formula & symmetry & expt. & method & result \\
\hline
B1 MgS & - & - & HSE06 & total magnetic moment per atom 0.00 μB/atom \\
Mg₇Ga₃ & P6₃mc & - & r2SCAN & computed Eg 0.00 eV \\
HfGe₂N₄ & R-3m & - & HSE06+D3 & total magnetic moment per atom 0.00 μB/atom \\
BaNb₂O₆ & P4/mmm & BaNb2O6 (P21/c): volume 13.86 Å³/atom (diffraction) & r2SCAN & V/N 14.2 A^3/atom \\
Ni5SiTe2 & I4/mmm & - & r2SCAN & phonon-limited resistivity along the most conductive direction at 300 K 25.59 μΩ·cm; maximum-to-minimum directional resistivity ratio 13.20; phonon-limited resistivity at 77 K from the Ziman formula (r2SCAN) 6.57 μΩ·cm; r2SCAN phonon-limited TCR at 300 K 0.357 % per K; Drude momentum relaxation time at T = 300 K calculated with r²SCAN 11.9 fs; ħω_p (r²SCAN) 3.33 eV \\
marcasite-type RuP2 & Pnnm & - & r2SCAN & largest principal value of the r2SCAN BTE lattice thermal conductivity tensor at 300 K 41.26 W/(m K); direction-averaged phonon thermal conductivity of the isotopically pure crystal at 300 K from the Boltzmann transport equation with r2SCAN 43.63 W/(m K); proportion of heat-carrying phonon scattering due to four-phonon interactions in an r2SCAN BTE calculation at 300 K 1.8 %; cutoff MFP giving half of the total lattice thermal conductivity at 300 K by the BTE with the r2SCAN meta-GGA 82.0 nm; r2SCAN phonon thermal conductivity in the a direction at 300 K from Boltzmann transport theory 39.52 W/(m K); lattice thermal conductivity along the b axis at 300 K (BTE, r2SCAN) 39.99 W/(m K) \\
CaZn₃O₄(100) slab & Pmn2₁ & - & r2SCAN & ionization potential 4.79 eV \\
YSi3 & I4/mmm & - & r²SCAN with the coupling to phonons & Sommerfeld constant from r2SCAN with any spin-orbit coupling correction included 5.32 mJ/(mol K²) \\
GaSbO₄(100) slab & I4₁md & - & r2SCAN & ionization potential 8.05 eV \\
ZnMo₂O₄ & Pnma & - & r²SCAN+U & highest magnetic moment on any atom 1.75 μ_B; spontaneous magnetization 0.00 T; energetic preference for ferromagnetism over the lowest-lying alternative ordering -68 meV per magnetic atom \\
HfIr₂ & Fm-3m & - & r2SCAN & mass per unit volume 16.48 g/cc; cohesive energy (E_coh) 7.12 eV/atom; DOS(EF) 0.49 per eV per atom \\
ZnBe₂Te₃ & P6₃mc & - & r2SCAN & hole effective mass in the lightest direction 0.53 m0; effective hole mass mh* along the direction of largest mass 1.46 m0; DOS effective mass md* for holes 1.15 m0; splitting between the top two valence bands at the VBM 0.00 eV; minimum VB1–VB2 splitting over states near the VBM 0.00 eV; abs(Ev↑ − Ev↓) 0.00 eV \\